monoclinic In8Ge7O24(CO4) in Cm was studied in r²SCAN, where its calculated band gap equals 2.45 eV.
monoclinic NaBiSiO5 in C2/c was studied in HSE06, where its calculated band gap equals 2.72 eV.
trigonal InSiAsO6 in P312 was studied in HSE06, where its calculated band gap equals 4.71 eV.
NaCuSe in P4/nmm was studied in DD-r²SCANH with spin-orbit coupling, where its calculated band gap equals 1.41 eV.
tetragonal W2MoN3 in P4/mmm was studied in r²SCAN, where its calculated band gap equals 0.00 eV.
orthorhombic LiScTi2N4 in Ccc2 was studied in HSE06, where its calculated band gap equals 0.60 eV.
trigonal TaW8 in P-3m1 was studied in r²SCAN, where its calculated band gap equals 0.00 eV.
trigonal Ag2TiS3 in P31m was studied in r²SCAN+rVV10, where its calculated band gap equals 0.77 eV.
Within HSE06 with spin-orbit coupling, trigonal BeSi2C2 in P3m1 is found to have a calculated band gap of 0.22 eV.
rhombohedral ErCuOS in R-3m was studied in r²SCAN (remark: 4f levels left out), where its calculated band gap equals 1.90 eV.
Within HSE06, monoclinic NaCuHgHfO4 in P2/m is found to have a calculated band gap of 3.24 eV.
cubic KBaGaTeO6 in F-43m was studied in DD-r²SCANH with spin-orbit coupling, where its calculated band gap equals 2.02 eV.
Within r²SCAN+rVV10, Cs2CuGaAs2 in P42/m is found to have a calculated band gap of 1.17 eV.
Within HSE06, marcasite-type RuTe2 is found to have a calculated band gap of 1.09 eV. In experiments on RuTe2 (phase not stated), the band gap is 0.25 eV.
Within r²SCAN, orthorhombic CsAgHfTe3 in Cmcm is found to have a calculated band gap of 0.11 eV.
hexagonal TeO3 in P63/mmc was studied in r²SCAN, where its calculated band gap equals 1.25 eV. When TeO3 (R-3c) is measured, the band gap is 3.1 eV (reanalysis of a published diffuse reflectance spectrum).
orthorhombic NaZn3GaTeSe4 in P212121 was studied in HSE06, where its calculated band gap equals 2.24 eV.
triclinic Sr7W5O22 in P-1 was studied in HSE06, where its calculated band gap equals 4.10 eV.
zinc-blende CdS in F-43m was studied in HSE06, where its calculated band gap equals 2.14 eV. As measured, CdS (F-43m) has a band gap of 2.5 eV (cubic, 298 K).
Within HSE06, trigonal MgZn2Te2Se in P3m1 is found to have a calculated band gap of 2.31 eV.
Within HSE06, tetragonal TaO2F in P4/mbm is found to have a calculated band gap of 4.50 eV. As measured, TaO2F (perovskite-type with empty A site, Pm-3m) has a band gap of 4.1 eV (powder, diffuse reflectance).
cubic YSc3Pt4Sb4 in P-43m was studied in HSE06, where its calculated band gap equals 0.93 eV.
LaVO4 in I41/a was studied in HSE06, where its calculated band gap equals 4.68 eV. In experiments on LaVO4 (monoclinic monazite, P21/c), the band gap is 3.5 eV (powder).
Within r²SCAN, BiPd2Te2 in P63/mmc is found to have a calculated band gap of 0.00 eV.